DFT-PBE run on AlB2-type ScB2 in #191 finished: N(E) within ~0.2 eV of EF = 0.303 states/eV per atom, Fermi-surface average of vF = 6.043 10⁵ m/s
WC run on TiCuAl2 in #187 finished: N(E) within ~0.2 eV of EF = 0.448 states/eV per atom, Fermi-surface average of vF = 3.962 10⁵ m/s
MS2 run on CsCl-type BePd finished: N(E) within ~0.2 eV of EF = 0.388 states/eV per atom, Fermi-surface average of vF = 5.971 10⁵ m/s
DFT (LDA) run on D022 NbAl3 in I4/mmm finished: N(E) within ~0.2 eV of EF = 0.135 states/eV per atom
WC run on TaZrC2 in #123 finished: N(E) within ~0.2 eV of EF = 0.286 states/eV per atom, Fermi-surface average of vF = 7.487 10⁵ m/s
WC run on fcc Ir in #225, [001]–[110] shear strain: +3.6% finished: N(E) within ~0.2 eV of EF = 0.902 states/eV per atom, Fermi-surface average of vF = 7.909 10⁵ m/s, free-carrier plasma energy averaged over all directions = 10.77 eV, ρ0λ averaged over transport directions = 3.652 10⁻¹⁶ Ω m² [experimental value: Ir (Fm-3m): product of resistivity and mean free path 3.8 10⁻¹⁶ Ω m² (film, 295 K, by Fuchs' model, Fuchs-Sondheimer fit of resistivity against thickness)]
r²SCAN+rVV10 run on ScSe in #225, constrained to the LaSe lattice finished: N(E) within ~0.2 eV of EF = 1.058 states/eV per atom, Fermi-surface average of vF = 4.158 10⁵ m/s
DFT-PBE run on NbWC in #129 finished: N(E) within ~0.2 eV of EF = 0.469 states/eV per atom
DFT-PBEsol run on alpha-ZrSi in #62 finished: N(E) within ~0.2 eV of EF = 0.269 states/eV per atom, Voigt–Reuss–Hill shear modulus = 99.16 GPa, Young's modulus (Voigt–Reuss–Hill average) = 244.3 GPa, isotropic Poisson ratio (VRH) = 0.232, vL (polycrystal) = 7.046 km s⁻¹, polycrystalline transverse sound velocity = 4.163 km s⁻¹
DFT-PBEsol run on 1T-PdTe2, under an applied pressure of 2 GPa finished: N(E) within ~0.2 eV of EF = 0.476 states/eV per atom, Fermi-surface average of vF = 6.958 10⁵ m/s, Voigt–Reuss–Hill shear modulus = 35.60 GPa, Young's modulus (Voigt–Reuss–Hill average) = 93.47 GPa, elastic constant C11 = 143.7 GPa, elastic constant C12 = 62.94 GPa
DFT-r2SCAN run on LaRhGe3 in #107 finished: N(E) within ~0.2 eV of EF = 0.312 states/eV per atom, free-carrier plasma energy averaged over all directions = 4.011 eV, Drude plasma frequency for light polarized in the basal plane = 3.948 eV, Drude plasma energy ħω_p along the c axis = 4.135 eV, ρ0λ averaged over transport directions = 19.85 10⁻¹⁶ Ω m², ab-plane ρ × λ = 20.86 10⁻¹⁶ Ω m²
DFT-PBEsol run on VSe in #194 (remark: not the ground state) finished: N(E) within ~0.2 eV of EF = 0.967 states/eV per atom, Fermi-surface average of vF = 2.599 10⁵ m/s, spin polarization ratio near the Fermi energy = 43.88 %, maximum local spin moment = 1.704 Bohr magnetons, free-carrier plasma energy averaged over all directions = 3.591 eV, Drude plasma frequency for light polarized in the basal plane = 2.651 eV
LAK run on NiCuAl in I4mm finished: N(E) within ~0.2 eV of EF = 0.443 states/eV per atom, Fermi-surface average of vF = 6.600 10⁵ m/s, free-carrier plasma energy averaged over all directions = 6.911 eV, Drude plasma frequency for light polarized in the basal plane = 6.864 eV, Drude plasma energy ħω_p along the c axis = 7.003 eV, ρ0λ averaged over transport directions = 7.367 10⁻¹⁶ Ω m²
DFT (LDA) run on cubic Laves phase LuAl2 in Fd-3m finished: N(E) within ~0.2 eV of EF = 0.625 states/eV per atom
DFT-PBE run on TaAlN2 in #156 finished: N(E) within ~0.2 eV of EF = 0.510 states/eV per atom, Fermi-surface average of vF = 3.054 10⁵ m/s
DFT-PBE run on rutile-type RuO2, under an applied pressure of 6 GPa finished: N(E) within ~0.2 eV of EF = 0.562 states/eV per atom